Crystal & Space group & Case & Functional & Remark & Result & experimental value \\
\hline
ZnSb2 & I4122 & on the lattice of CdSb2 & PET-OMat-S (machine-learned potential) & - & lowest optical phonon frequency at Γ (imaginary shown as negative) 39.16 1/cm & - \\
Ag3AuSe2 & R32 & - & DFT (PBEsol) & - & enthalpy of formation 0.02 eV atom⁻¹ & Ag3AuSe2 (I4132): formation enthalpy -0.1333 eV/atom (powder, 298.15 K, EMF of solid-state galvanic cells) \\
orthorhombic Co2Mg2O5Zn & Imm2 & - & DFT (PBEsol) & - & cell volume per atom 11.6 Å³/atom & - \\
triclinic In4S2SeTe3 & P1 & (010) in-plane biaxial strain of +1% & DFT (PBEsol) & - & cell volume per atom 31.4 Å³/atom & - \\
tetragonal At2CsFr & P4/mmm & (001) in-plane biaxial strain of -1.6% & DFT (PBEsol) & - & strain energy per atom 2.017 meV per atom; average of the two in-plane principal stresses (tension taken as positive) -0.410 GPa & - \\
orthorhombic K2PdSe2 & Immm & - & PBEsol on HSE06 bands + SOC & - & isotropic average of the electron mobility at T = 300 K 23.45 cm2/V·s & - \\
cubic GeW3 & Pm-3n & - & SevenNet-l3i5 (machine-learned potential) & - & enthalpy of formation 0.15 eV atom⁻¹ & - \\
hexagonal N & P6_3/mmc & uniaxial strain ε = +4.5% along [11-20] & HSE06+D3 & - & lattice constant a 3.657 Å; crystal density 1.059 g/cm³; average nearest-neighbor distance 1.102 Å; min. N–1NN distance 1.102 Å; distance from nitrogen to the furthest atom in its first coordination sphere 1.102 Å; ⟨ε⊥⟩ -1.467 % & unstrained N (β, P63/mmc): a = 4.05, c = 6.604 Å (below -210.00 C); unstrained N2 (β, hcp, P63/mmc): density 0.995 g/cm³ (39 K, X-ray diffraction) \\
rhombohedral Ag3As2Cs3 & R-3m & - & DFT (r2SCAN) & without LO-TO splitting & maximum zone-center phonon frequency (no LO-TO splitting) 226 1/cm & - \\
trigonal Cl6Mo & P-31m & under 1.5 GPa & r²SCAN+D3(BJ) & - & cell volume per atom 22.9 Å³/atom & - \\
monoclinic Ge2Mg2N3P & C2 & - & hybrid DFT (HSE06) & - & calculated VBM–CBM gap 2.36 eV & - \\
hexagonal As2BaCa & P-6m2 & - & vdW-DF3-opt1 & - & compression modulus 44 GPa & - \\
CrSi2-type Ge2Ta & - & +1.5% shear deformation between [0001] and [1-100] & PBEsol+SOC & - & electronic density of states near the Fermi level (within about 0.2 eV) 0.370 states/eV per atom & - \\
SbPSSe2 & Cm & - & MACE-MPA-0+D3(BJ) (machine-learned potential) & - & enthalpy of formation -0.12 eV atom⁻¹ & - \\
Ge2BiSbSe5 & Cm & +0.5% uniaxial strain along [100] & DFT (PBEsol) & without LO-TO splitting & maximum zone-center phonon frequency (no LO-TO splitting) 185 1/cm & - \\
monoclinic Ag2AsCu4PS8 & Pm & - & mBJ & - & me* 0.44 m0 & - \\
antiperovskite Sr3SnO & Pm-3m & - & DFT (r2SCAN) & - & crystal density 4.843 g/cm³; average nearest-neighbor distance 2.786 Å; lattice constant a 5.147 Å; average of the 12 shortest interatomic distances from the Sn site 3.639 Å & density 4.78 g/cm³ (perovskite type), a = 5.137 Å (300 K, synchrotron powder XRD) \\
monoclinic Ge2MoSi2W & C2/m & - & r²SCAN+D3(BJ)+SOC & - & cell volume per atom 14.0 Å³/atom & - \\
BaMgPdCd & R3m & - & MACE-MPA-0 (machine-learned potential) & without LO-TO splitting & maximum zone-center phonon frequency (no LO-TO splitting) 228 1/cm & - \\
Se2S & C2 & +1% biaxial strain in the (010) plane & HSE06+D3 & - & lowest optical phonon frequency at Γ (imaginary shown as negative) 83.80 1/cm & - \\
Pb6MgSe7 & I4/mmm & on the lattice of Pb6CdSe7 & SevenNet-0 (machine-learned potential) & - & lowest optical phonon frequency at Γ (imaginary shown as negative) -98.18 1/cm & - \\
orthorhombic PdPtTi2 & Cmmm & - & vdW-DF-cx & doubtful: it includes the strain energy of another functional's geometry & enthalpy of formation -0.76 eV atom⁻¹ & - \\
orthorhombic Ge2HfMo & Imm2 & - & DFT (r2SCAN) & - & enthalpy of formation -0.12 eV atom⁻¹ & - \\
rhombohedral Ba2CuMg & R3m & - & SCAN & - & enthalpy of formation -0.01 eV atom⁻¹ & - \\
FeCo5Al3Si3 & Imm2 & - & DFT (r2SCAN) & doubtful & cell volume per atom 10.8 Å³/atom & - \\
gamma-N4Si3 & Fd-3m & +5.4% shear deformation between [001] and [110] & HISS & - & calculated lowest direct band-gap energy E_dir 4.816 eV & unstrained N4Si3 (c (cubic), Fd-3m): band gap 4.8 eV \\
orthorhombic Pt3W & Pmmm & - & PET-OMAD-S (machine-learned potential) & without LO-TO splitting & maximum zone-center phonon frequency (no LO-TO splitting) 201 1/cm & - \\
NaInGeO4 & I-4 & - & DFT (r2SCAN) & doubtful & orientationally averaged effective hole mass (harmonic average) 6.026 m0 & - \\
hexagonal CaCuNiSi & P6_3mc & - & DFT (r2SCAN) & - & crystal density 4.593 g/cm³; average nearest-neighbor distance 2.473 Å; lattice constant a 4.012 Å; cell length c 9.879 Å; average of the 14 shortest interatomic distances from the Ca site 3.194 Å & - \\
Mg2ZrLi & P4/mmm & - & DFT (PBEsol) & - & crystal density 2.924 g/cm³; average nearest-neighbor distance 3.045 Å; lattice constant a 3.077 Å; cell length c 8.804 Å; average of the 12 shortest interatomic distances from the Li site 3.049 Å & - \\
rhombohedral As3Ga2In2P & R3m & (10-10) in-plane biaxial strain of +2% & DFT (r2SCAN) & - & strain energy per atom 8.037 meV per atom; average of the two in-plane principal stresses (tension taken as positive) 2.511 GPa & - \\
Y2NS & P63/mmc & - & PET-OMat-S (machine-learned potential) & - & enthalpy of formation -1.89 eV atom⁻¹ & - \\